Calculated properties

1. tetragonal TiVGe (P4/nmm, no. 129): PET-MAD-S 1.6 (machine-learned potential) atomic volume 15 Å³ per atom
2. tetragonal LaCuTe2 (P-421m, no. 113): HSE06 atomic volume 33 Å³ per atom
3. CdZnIn4O8 (R3m): r2SCAN+rVV10 atomic volume 13 Å³ per atom
4. cubic MgRh2Zn (Fm-3m, no. 225): rMS-RPBEl atomic volume 14 Å³ per atom
5. wurtzite CdTe: r2SCAN+rVV10 atomic volume 35 Å³ per atom [lab value: CdTe (F-43m): volume = 34.01 Å³/atom (diffraction)]
6. tetragonal TaIr2Cu (I4/mmm, no. 139), -0.8% biaxial strain in the (001) plane: PET-MAD-S 1.6 (machine-learned potential) atomic volume 15 Å³ per atom
7. cubic NaLiTe (F-43m, no. 216): r²SCAN atomic volume 28 Å³ per atom [lab value: NaLiTe (Pnma): volume = 25.07 Å³/atom (diffraction)]
8. monoclinic Ag2CdGeTe2Se2 (C2, no. 5): r²SCAN atomic volume 29 Å³ per atom
9. BaAu2P2 (I4/mmm): r²SCAN atomic volume 21 Å³ per atom
10. HfPd2In (Fm-3m): PET-OMat-S (machine-learned potential) atomic volume 18 Å³ per atom
11. Ag2HgGeSe2Te2 (Fmm2): PET-OMAD-S (machine-learned potential) atomic volume 29 Å³ per atom
12. monoclinic Zr2CoNi (P21/m, no. 11): GGA-PBEsol atomic volume 16 Å³ per atom
13. NaLiCdO2 (P3m1): GGA-PBEsol atomic volume 12 Å³ per atom
14. CrAg8 (I4/mmm): r²SCAN atomic volume 17 Å³ per atom
15. AuC2N3 (Cmcm): rVV10 atomic volume 14 Å³ per atom
16. triclinic YLu2ScO6 (P1, no. 1): SevenNet-0 (machine-learned potential) atomic volume 14 Å³ per atom
17. Mn2AlB2 MAB phase (Cmmm), +1% uniaxial strain along [100]: GGA-PBEsol atomic volume 9 Å³ per atom [lab value: unstrained Mn2AlB2 (Cmmm): volume = 9.35 Å³/atom (diffraction)]
18. orthorhombic Cd3S2Se (Immm, no. 71): GGA-PBEsol atomic volume 21 Å³ per atom
19. monoclinic Cu2HgSnS2TeSe (Cm, no. 8): r²SCAN atomic volume 24 Å³ per atom
20. rhombohedral LaNi2Ga (R-3m, no. 166): AM05 atomic volume 18 Å³ per atom
21. Ba3SrTa2O9 (P-3m1), -1% biaxial strain in the (0001) plane: PET-OMat-S (machine-learned potential) atomic volume 16 Å³ per atom [lab value: unstrained Ba3SrTa2O9 (P63/mmc): volume = 16.34 Å³/atom (diffraction)]
22. trigonal Ta2CN (P3m1, no. 156): optB88-vdW atomic volume 14 Å³ per atom
23. CsLiHfBr4Cl2 (C2): AM05 atomic volume 36 Å³ per atom
24. hexagonal BaMgBO3F (P-6, no. 174): GGA-PBEsol atomic volume 13 Å³ per atom
25. trigonal Hf3S2Se3Te (P3m1, no. 156): rVV10 atomic volume 26 Å³ per atom
26. SnPbGe2CSi3 (Pm): LDA atomic volume 21 Å³ per atom
27. hexagonal MoGeSi (P-62m, no. 189): PET-OMat-S (machine-learned potential) atomic volume 15 Å³ per atom
28. trigonal Sc5FeSe6 (P-31m, no. 162): PET-OMat-S (machine-learned potential) (remark: not the ground state) atomic volume 20 Å³ per atom
29. tetragonal Ba2Y2LiAg3 (I4mm, no. 107): SOGGA11 atomic volume 31 Å³ per atom
30. tetragonal Ti2Ta2N3 (I4/mmm, no. 139): HSEsol atomic volume 11 Å³ per atom
31. In4AlPAs4 (Imm2): HSE06 atomic volume 27 Å³ per atom
32. orthorhombic Sr2OI2 (Ibam, no. 72): r2SCAN+D4 atomic volume 32 Å³ per atom [lab value: volume = 31.09 Å³/atom (173 K, diffraction)]